Simulation summary

crystal, symmetry, theory, remark, result, experiment
CoF2, P42/mnm, r2SCAN meta-GGA, -, Hill-averaged shear modulus GH 36.42 GPa; polycrystalline Young's modulus (Hill) 99.21 GPa; maximum local spin moment 2.742 μ_B; Poisson's ratio (Voigt–Reuss–Hill average) 0.362; longitudinal sound velocity vl (polycrystalline) 6.012 km s⁻¹, "shear modulus = 37.71 GPa (rutile, 298 K, Hill average from single-crystal elastic constants, ultrasonic pulse), ordered moment = 2.57 μB (rutile, powder, for Co, neutron diffraction), Poisson's ratio = 0.347 (rutile, 298 K, Hill average from single-crystal elastic constants, ultrasonic pulse), longitudinal speed of sound = 5.44 km/s (rutile, polycrystal)"
cubic AgVO3, Fd-3m, r2SCAN meta-GGA, -, Hill-averaged shear modulus GH 49.96 GPa; polycrystalline Young's modulus (Hill) 136.0 GPa; c11 207.0 GPa; c12 141.8 GPa; c44 66.53 GPa, -
InN, F-43m, DFT (PBEsol), -, Hill-averaged shear modulus GH 52.59 GPa; polycrystalline Young's modulus (Hill) 139.9 GPa; c11 174.4 GPa; c12 118.9 GPa; c44 80.55 GPa, -
trigonal InGa5As3P3, P3m1, PET-OMat-S+D3(BJ) (machine-learned potential), -, Hill-averaged shear modulus GH 39.03 GPa; polycrystalline Young's modulus (Hill) 98.51 GPa; c11 121.4 GPa; c12 46.49 GPa; c13 33.00 GPa; c33 153.7 GPa, -
antiperovskite Cr3GaN, Pm-3m, SevenNet-0 (machine-learned potential), -, Hill-averaged shear modulus GH 51.78 GPa; polycrystalline Young's modulus (Hill) 144.2 GPa; c11 370.9 GPa; c12 150.6 GPa; c44 29.54 GPa; Poisson's ratio (Voigt–Reuss–Hill average) 0.393, -
CdZnTe2, P-4m2, PET-MAD-S 1.6 (machine-learned potential), -, Hill-averaged shear modulus GH 18.53 GPa; polycrystalline Young's modulus (Hill) 48.51 GPa; c11 70.26 GPa; c12 20.41 GPa; c13 34.83 GPa; c33 60.63 GPa, -
Au, -, EAM (force field), -, Hill-averaged shear modulus GH 27.53 GPa; polycrystalline Young's modulus (Hill) 78.29 GPa; c11 186.5 GPa; c12 157.5 GPa; c44 42.20 GPa, "shear modulus = 27 GPa (fcc), Young's modulus = 81 GPa (fcc, 293 K), C11 = 190 GPa (fcc, 298 K), C12 = 163 GPa (single crystal, 300 K), C44 = 42 GPa (fcc)"
monoclinic Cs2Sn4Cl5Br5, Cm, PET-OMAD-S (machine-learned potential), -, Hill-averaged shear modulus GH 7.48 GPa; polycrystalline Young's modulus (Hill) 18.77 GPa; Poisson's ratio (Voigt–Reuss–Hill average) 0.254; longitudinal sound velocity vl (polycrystalline) 2.282 km s⁻¹; shear sound speed (polycrystalline) 1.310 km s⁻¹; θD from elastic constants 137.4 K, -
EuCo3Ag2, P6/mmm, PET-OMat-S (machine-learned potential), -, Hill-averaged shear modulus GH 47.13 GPa; polycrystalline Young's modulus (Hill) 121.6 GPa; c11 163.7 GPa; c12 74.12 GPa; c13 50.59 GPa; c33 189.2 GPa, -
trigonal SnSi2Ge3, P3m1, revPBE, doubtful, Hill-averaged shear modulus GH 32.25 GPa; polycrystalline Young's modulus (Hill) 81.68 GPa; c11 98.76 GPa; c12 48.28 GPa; c13 24.24 GPa; c33 133.9 GPa, -
trigonal Cd3Zn3S4Se2, P3m1, Stillinger-Weber (force field), -, Hill-averaged shear modulus GH 36.96 GPa; polycrystalline Young's modulus (Hill) 94.62 GPa; c11 122.5 GPa; c12 47.18 GPa; c13 43.90 GPa; c33 130.7 GPa, -
In3PAsSb, P3m1, PET-OMat-S (machine-learned potential), -, Hill-averaged shear modulus GH 21.69 GPa; polycrystalline Young's modulus (Hill) 56.05 GPa; c11 76.85 GPa; c12 29.71 GPa; c13 26.28 GPa; c33 86.54 GPa, -
Ag5InPO6, P312, MACE-MPA-0 (machine-learned potential), -, Hill-averaged shear modulus GH 37.88 GPa; polycrystalline Young's modulus (Hill) 103.6 GPa; c11 200.1 GPa; c12 101.6 GPa; c13 88.07 GPa; c33 220.3 GPa, -
tetragonal In4P2AsSb, P-4m2, MACE-MPA-0 (machine-learned potential), -, Hill-averaged shear modulus GH 21.40 GPa; polycrystalline Young's modulus (Hill) 56.77 GPa; c11 89.18 GPa; c12 30.74 GPa; c13 45.64 GPa; c33 69.01 GPa, -
tetragonal NaLaHf2O6, P4/mmm, DFT (PBE), -, Hill-averaged shear modulus GH 85.05 GPa; polycrystalline Young's modulus (Hill) 218.4 GPa; c11 323.8 GPa; c12 64.60 GPa; c13 99.48 GPa, -
orthorhombic CoIrNiAl, Pmmm, PET-OMat-S (machine-learned potential), -, Hill-averaged shear modulus GH 74.36 GPa; polycrystalline Young's modulus (Hill) 198.8 GPa; Poisson's ratio (Voigt–Reuss–Hill average) 0.337; longitudinal sound velocity vl (polycrystalline) 5.170 km s⁻¹; shear sound speed (polycrystalline) 2.567 km s⁻¹; θD from elastic constants 370.6 K, -
Ru6GaSn, P-6m2, SevenNet-l3i5 (machine-learned potential), -, Hill-averaged shear modulus GH 15.61 GPa; polycrystalline Young's modulus (Hill) 45.84 GPa; c11 259.4 GPa; c12 241.6 GPa; c13 214.4 GPa; c33 350.8 GPa, -
trigonal In2GaAsSb2, P3m1, optB88-vdW, doubtful, Hill-averaged shear modulus GH 19.17 GPa; polycrystalline Young's modulus (Hill) 49.80 GPa; c11 68.02 GPa; c12 32.74 GPa; c13 22.82 GPa; c33 78.84 GPa, -
Ga3AlP3Sb, Amm2, GFN1-xTB (tight binding), -, Hill-averaged shear modulus GH 33.38 GPa; polycrystalline Young's modulus (Hill) 85.96 GPa; Poisson's ratio (Voigt–Reuss–Hill average) 0.287; estimated Vickers hardness (empirical correlation) 5.041 GPa; longitudinal sound velocity vl (polycrystalline) 5.285 km s⁻¹; shear sound speed (polycrystalline) 2.886 km s⁻¹, -
orthorhombic Ag3Cu3Sn2, Pmm2, PET-MAD-S 1.6 (machine-learned potential), -, Hill-averaged shear modulus GH 27.36 GPa; polycrystalline Young's modulus (Hill) 74.95 GPa, -
trigonal TiMoN2, P-3m1, PET-MAD-S 1.6 (machine-learned potential), -, Hill-averaged shear modulus GH 181.0 GPa; polycrystalline Young's modulus (Hill) 447.3 GPa; c11 454.8 GPa; c12 140.3 GPa; c13 205.7 GPa; c33 552.6 GPa, -
In3Ga5N8, Pm, GFN1-xTB (tight binding), -, Hill-averaged shear modulus GH 41.00 GPa; polycrystalline Young's modulus (Hill) 106.9 GPa; Poisson's ratio (Voigt–Reuss–Hill average) 0.304; estimated Vickers hardness (empirical correlation) 6.190 GPa; longitudinal sound velocity vl (polycrystalline) 4.997 km s⁻¹; shear sound speed (polycrystalline) 2.654 km s⁻¹, -
monoclinic IrRhCo2, Cm, PET-OMat-S (machine-learned potential), -, Hill-averaged shear modulus GH 123.4 GPa; polycrystalline Young's modulus (Hill) 288.6 GPa; Poisson's ratio (Voigt–Reuss–Hill average) 0.169; longitudinal sound velocity vl (polycrystalline) 4.771 km s⁻¹; shear sound speed (polycrystalline) 3.011 km s⁻¹; θD from elastic constants 424.0 K, -
Ga5PAs4, I-4m2, PET-MAD-S 1.6 (machine-learned potential), -, Hill-averaged shear modulus GH 42.01 GPa; polycrystalline Young's modulus (Hill) 103.8 GPa; c11 129.1 GPa; c12 20.85 GPa; c13 46.03 GPa; c33 103.5 GPa, -